DFT results

formula  symmetry  case  functional  remark  result  expt.
Co3Fe2Ni3  P-4m2  -  PET-OMat-S (machine-learned potential)  -  wavenumber of the lowest-lying optical phonon at the Brillouin zone centre (negative if imaginary) 156.9 cm-1  -
AgCu5Sn2  Pmm2  +0.8% biaxial strain in the (001) plane  DFT (r2SCAN)  doubtful: the k-mesh, or the interpolation on it, may be too coarse  b 5.836 angstrom; c lattice constant 4.718 angstrom; shortest center-to-vertex distance in the Cu coordination polyhedron 2.605 angstrom; distance from Cu to its farthest first-shell neighbor 3.216 angstrom  -
AsI6Sb  -  sheet  PET-OMat-S (machine-learned potential)  without LO-TO splitting  highest phonon wavenumber at q = 0 (without LO–TO splitting) 183 cm-1  -
CTi3O8  P3m1  -  GFN1-xTB (tight binding)  -  volume 17.8 Å³ per atom  -
goethite (HFeO2)  Pnma  +3% biaxial strain in the (010) plane, other dimensions held  DFT-PBE  -  electron band mass 2.34 m_e  -
Li2MgSi2O6  R-3  -  DFT-PBE  -  electron band mass 0.45 m_e  -
metallic silver  C2/m  -2.4% biaxial strain in the (001) plane  DFT (LDA)  -  volume 16.1 Å³ per atom  unstrained Ag (Fm-3m): volume 16.87 Å³/atom (diffraction)
AlGa2N3  Cmc21  -2.4% biaxial strain in the (001) plane, other dimensions held  MACE-MPA-0 (machine-learned potential)  -  elastic strain energy 18.43 meV/atom; mean in-plane normal stress in the tension-positive convention -11.56 GPa  -